DFT results

## Ga$_2$BAs$_2$Sb (Imm2)
PBEsol results
formation enthalpy: -0.1 eV/atom

## Ti6Mo2Cu3Ni (I4mm)
r2SCAN results
remark: doubtful: the cell and its end members may not have kept one structure
alloy formation enthalpy from the P4/mmm parent compounds Ti$_3$MoCu$_2$ and Ti$_3$MoNi$_2$: 2.022 meV atom⁻¹

## rutile tin(IV) oxide
HSE06 results
calculated minimum vertical band gap: 2.927 eV
relative total energy (Cc phase taken as zero): -380.4 meV atom⁻¹
experimental value: band gap 3.5 eV (n-type electrode)

## lanthanum gallium nickel oxide La$_2$GaNiO$_6$ (R$\bar{3}$)
HISS results
remark: doubtful: the run may have ended in a false, metastable or unconverged electronic or spin state
calculated bandgap energy: 0.0 eV

## In2Ga2AsP2Sb (P2), -1% biaxial strain in the (100) plane
r2SCAN results
calculated bandgap energy: 0.4 eV

## W2IrNi (Pmm2), +3% uniaxial strain along [100]
r2SCAN+SOC results
density of states within about 0.2 eV of the Fermi energy: 0.634 states/eV per atom
average Fermi velocity: 4.087 10⁵ m/s
uniaxial stress (tension positive): 12.48 GPa

## Cu$_2$TeBr$_6$ (R$\bar{3}$), [1$\bar{1}$00] axis strained uniaxially by -1.2%
optPBE-vdW results
calculated minimum vertical band gap: 1.156 eV

## Ba-La-Ir compound BaLaIr (P3m1)
LDA results
density of states within about 0.2 eV of the Fermi energy: 0.537 states/eV per atom
average Fermi velocity: 3.695 10⁵ m/s

## barium hafnium sulfide (R$\bar{3}$c)
r2SCAN+D3(BJ)-ATM results
formation enthalpy: -2.2 eV/atom

## potassium rhodium oxide KRhO$_2$ (Fd$\bar{3}$m)
PBEsol results
formation enthalpy: -1.1 eV/atom

## Cu$_2$InAlTeSe$_3$ (P1)
r2SCAN results
remark: without LO-TO splitting
ω$_{max}$(Γ): 338 cm-1

## Rb2AsBr5 (I4mm)
PBEsol+D3(BJ) results
⟨ε$_∞$⟩: 3.476
orientationally averaged refractive index in the long-wavelength limit: 1.865
n$_e$ − n$_o$: -0.209

## YHfSbO$_6$ (P312)
DD-r2SCANH+SOC results
calculated bandgap energy: 6.4 eV

## Y-Zr-Sn compound YZrSn (P4/nmm), keeping the YZrBi lattice
HSE06 results
calculated bandgap energy: 0.0 eV

## LiSeS$_7$ (Cm)
HSE06+D3(BJ) results
lowest q = 0 optical phonon frequency ν$_{opt}$ (minus sign if imaginary): -126.7 cm-1

## Ga$_5$P$_4$As (I$\bar{4}$)
PBEsol+SOC results
calculated minimum vertical band gap: 1.428 eV
experimental value: GaP0.8As0.2 (alloy, F-43m): smallest direct gap 2.44 eV (polycrystal, 1e+17 carriers per cm³, 300 K, electroreflectance)

## La-Lu-Zr-Ga compound LaLuZrGa$_2$ (I$\bar{4}$m2)
PBEsol results
cell volume per atom: 24 Å^3/atom

## zinc indium selenide (P$\bar{4}$2m), (001) plane strained biaxially by +2%
vdW-DF3-opt1 results
cell volume per atom: 27 Å^3/atom
experimental value: unstrained ZnIn2Se4 (I-4): volume 26.60 Å³/atom (diffraction)

## magnesium cadmium zinc telluride MgCd$_2$ZnTe$_4$ (R3m)
PBEsol results
cell volume per atom: 32 Å^3/atom

## WMo5 (P-3m1)
HSE06 results
cell volume per atom: 15 Å^3/atom

## Zn2Si2PAs3 (C2), +3% biaxial strain in the (001) plane
r2SCAN results
distance from P to its farthest first-shell neighbor: 2.398 angstrom
lattice strain perpendicular to the (001) planes: -1.939 %

## rubidium iron fluoride RbFeF$_6$ (R$\bar{3}$m)
PBEsol results
c$_{44}$: 4.03 GPa
maximum atom-resolved spin moment: 2.239 Bohr magnetons
Poisson's ratio ν$_H$ in the Hill approximation: 0.313
polycrystalline longitudinal sound velocity: 2.617 km/s
shear sound speed (polycrystalline): 1.366 km/s
Θ$_D$ (elastic): 182.2 K

## Re2FeSn3 (Cmmm)
optB86b-vdW+SOC results
density of states within about 0.2 eV of the Fermi energy: 0.717 states/eV per atom
maximum atom-resolved spin moment: 2.028 Bohr magnetons
largest magnitude of the atomic orbital moment μ$_L$: 0.103 Bohr magnetons

## strontium magnesium arsenide SrMg$_2$As$_2$ (I4/mmm)
BEEF-vdW results
formation enthalpy: -0.8 eV/atom

## Li4Cl3Br (Pm-3m), +2.4% biaxial strain in the (001) plane
WC results
remark: without LO-TO splitting
ω$_{max}$(Γ): 350 cm-1

## Ir4GeSi (P4mm)
PBEsol results
cell volume per atom: 15 Å^3/atom

## SrZnC$_2$O$_6$ (R$\bar{3}$), (10$\bar{1}$0) plane strained biaxially by +1.5%
BEEF-vdW results
cell volume per atom: 12 Å^3/atom

## Br$_2$ICl (C2/m), (001) plane strained biaxially by -3%
rVV10 results
remark: doubtful: it relaxed to a cell whose proportions differ from the given one's by over 8%
strain energy E$_s$: 3.473 meV atom⁻¹
avg. in-plane stress (+ = tension): -0.589 GPa

## β-trigermanium tetranitride
r2SCAN+D3(BJ)-ATM results
static dielectric constant ε$_0$: 9
experimental value: Ge3N4 (phase not stated): static permittivity 6.5 (film)

## BaSrAl$_4$S$_4$Se$_4$ (C222), under an applied pressure of 4 GPa
TASK results
calculated minimum vertical band gap: 5.047 eV

## magnesium carbodiimide (R$\bar{3}$m), (0001) plane strained biaxially by +1%
GW (G₀W₀@PBEsol) results
calculated bandgap energy: 6.1 eV

## ScInN2 (R3m), -1.5% biaxial strain in the (0001) plane, other dimensions held
PBEsol results
lowest q = 0 optical phonon frequency ν$_{opt}$ (minus sign if imaginary): 99.05 cm-1